| Formula | Space group | Case | Functional | Remark | Volume per atom [Å^3/atom] | measured |
|---|---|---|---|---|---|---|
| tetragonal CuK3S2 | I41/amd | - | GGA-PBEsol | - | 28.0 | - |
| Zr2Pt2Se5Te3 | P3m1 | - | r²SCAN+D3(BJ) | - | 25.0 | - |
| monoclinic CrO2Cl2 | P21 | 0.5 GPa | rev-vdW-DF2 | - | 20.1 | - |
| TiSi2-type TiGe2 | - | uniaxial strain ∥ [100]: +1% | HSE | - | 15.8 | unstrained TiGe2 (Fddd): volume 15.97 Å³/atom (diffraction) |
| monoclinic BiAg3Se4 | Pc | - | MACE-MPA-0 (machine-learned potential) | - | 29.3 | - |
| hexagonal Zn3Ir2Y | P6/mmm | - | r²SCAN+rVV10 | - | 16.5 | - |
| paramelaconite (Cu4O3) | - | - | GGA-PBEsol | doubtful | 11.8 | volume 12.09 Å³/atom (diffraction) |
| Y4Co3Zn | Pmm2 | +1% biaxial strain in the (010) plane | GGA-PBEsol | - | 20.3 | - |
| tetragonal Cd5FeY | P4/mmm | - | GGA-PBEsol | not the ground state | 21.4 | - |
| NiMoF6 | R-3 | - | GGA-PBEsol | - | 12.7 | - |
| trigonal Pt3WTi2 | P3m1 | 6 GPa | MACE-MPA-0 (machine-learned potential) | - | 15.4 | - |
| GeZrO3 | Pm-3m | - | r²SCAN | - | 13.9 | - |